Computed values

- hexagonal Hf$_6$CoSe$_2$ (P$\bar{6}$2m): LDA volume 17.7 Å³/atom
- In3GaAs2Sb2 (P3m1): MACE-MPA-0 (machine-learned potential) volume 31.5 Å³/atom
- antifluorite Mg2Ge (Fm-3m): LDA volume 21.0 Å³/atom
- orthorhombic ZnGaF$_5$ (Immm), under uniaxial strain of +1.5% in the [100] direction: r2SCAN volume 12.6 Å³/atom
- CaAgTeF (P4/nmm), +0.5% uniaxial strain along [001]: PET-MAD-S 1.6 (machine-learned potential) volume 21.0 Å³/atom
- MgScPt4Ga2 (Amm2): PBEsol volume 15.9 Å³/atom
- orthorhombic PtIrCu$_2$Al$_2$ (Fmm2): PET-OMat-S (machine-learned potential) volume 14.8 Å³/atom
- 1T-VSe$_2$ (P$\bar{3}$m1), pressurized to 0.5 GPa: r2SCAN+rVV10 volume 20.3 Å³/atom
- hexagonal TlPbGeO$_3$F (P$\bar{6}$m2): PET-OMAD-S (machine-learned potential) volume 19.5 Å³/atom
- rhombohedral La$_2$AsBi (R$\bar{3}$m): r2SCAN volume 33.1 Å³/atom
- Pb2S3 (P21/c): PBEsol volume 24.9 Å³/atom
- Zn$_2$SiO$_4$-II, pressurized to 2.5 GPa: r2SCAN volume 11.2 Å³/atom [experiment: Zn2SiO4 (R-3) at ambient pressure: volume 12.46 Å³/atom (diffraction)]
- tetragonal Cs$_3$Au$_2$Cl$_3$IBr (I$\bar{4}$m2): r2SCAN volume 38.5 Å³/atom
- orthorhombic CuAlSSe (I2$_1$2$_1$2$_1$): SevenNet-l3i5 (machine-learned potential) volume 20.4 Å³/atom
- trigonal Pt$_2$Al$_3$ (P$\bar{3}$m1), under uniaxial strain of -2% in the [11$\bar{2}$0] direction: PBEsol volume 15.7 Å³/atom
- tetragonal FeRhPd$_2$ (P4/mmm), parallel spin alignment: r2SCAN volume 14.1 Å³/atom
- tetragonal PbGe$_3$ (P$\bar{4}$m2), +0.5% isotropic strain within the (110) plane: BLYP volume 31.3 Å³/atom
- trigonal Na$_2$MnF$_6$ (P$\bar{3}$1m), AFM stacking of FM (0001) layers: PBEsol volume 12.5 Å³/atom
- trigonal HfPt$_3$Se$_6$Te$_2$ (P3m1): SCAN+rVV10 volume 23.3 Å³/atom
- monoclinic InSiGe$_2$C$_3$N (Pm): HISS+SOC volume 12.0 Å³/atom
- tetragonal CrPt$_5$ (P4/mmm), +1% isotropic strain within the (001) plane: WC volume 14.7 Å³/atom
- tetragonal AuAlTi$_2$O$_6$ (P4/mmm), pressurized to 9 GPa: HSE06 volume 10.4 Å³/atom
- La2CoNiCu2Si4 (P4mm): PBEsol volume 16.1 Å³/atom
- monoclinic Au$_4$AgPd (C2/m): PET-MAD-S 1.6 (machine-learned potential) volume 17.3 Å³/atom